First-principles data

AuInTe2, sheet; PBE; lowest optical phonon frequency at Γ (imaginary shown as negative) 22.67 cm^-1
1T-PtSe2 (P-3m1, #164); r²SCAN+rVV10 (remark: doubtful: it relaxed to a cell whose proportions differ from the given one's by over 8%); volume per atom 21.3 A^3/atom [experimental value: volume = 20.18 Å³/atom (diffraction)]
BiSbBr (Cm, #8); PBE+D3(BJ); volume per atom 32.0 A^3/atom
strontium barium hafnium oxide SrBaHf2O6 (Fm-3m, #225); SevenNet-l3i5 (machine-learned potential) (remark: without LO-TO splitting); ω_max(Γ) 812 cm^-1
ordered Sn0.5Ge0.5 (R-3m, #166), (11-20) plane strained biaxially by -4.5%, remaining dimensions unchanged; PET-OMat-S (machine-learned potential); E(ε) − E(0) 43.68 meV/atom; half-trace of the in-plane stress tensor (compression negative) -5.526 GPa
rock-salt SnTe, at p = 3 GPa; HSE06 (remark: doubtful: the step to a band edge, which was taken from another method's bands, may not hold here); calculated energy gap 0.00 eV [experimental value: SnTe (Fm-3m) at ambient pressure: band gap = 0.2 eV]
PdNi3 (P4/mmm), -2.4% uniaxial strain along [110]; PBE; unit cell dimension a 2.595 Å; cell parameter along the c axis 14.31 Å; ρ 9.735 g cm⁻³; average nearest-neighbor distance 2.506 Å; min. Ni–1NN distance 2.451 Å; largest Ni–ligand distance in the first coordination shell 2.675 Å
GeSe, sheet; PBEsol; unit cell dimension a 3.939 Å; b 4.057 Å; average nearest-neighbor distance 2.508 Å; thickness between the outermost atoms 2.650 Å; min. Se–1NN distance 2.508 Å; largest Se–ligand distance in the first coordination shell 2.667 Å
vanadium hafnium tantalum carbide V3Hf2Ta3C8 (Pm, #6), (100) plane strained biaxially by +1%; PBE; calculated energy gap 0.00 eV
TlGdSeTe (R3m, #160); MACE-MPA-0 (machine-learned potential); formation energy per atom -1.25 eV/atom
InGaO3 (R-3c), on the lattice of InAlO3; r2SCAN; average nearest-neighbor distance 1.942 Å; average Ga-site bond length (6 nearest neighbors) 1.921 Å
ordered Pt2Ge1.5Si1.5 (P-6m2, #187); LDA; electronic density of states near the Fermi level (within about 0.2 eV) 0.359 states/eV per atom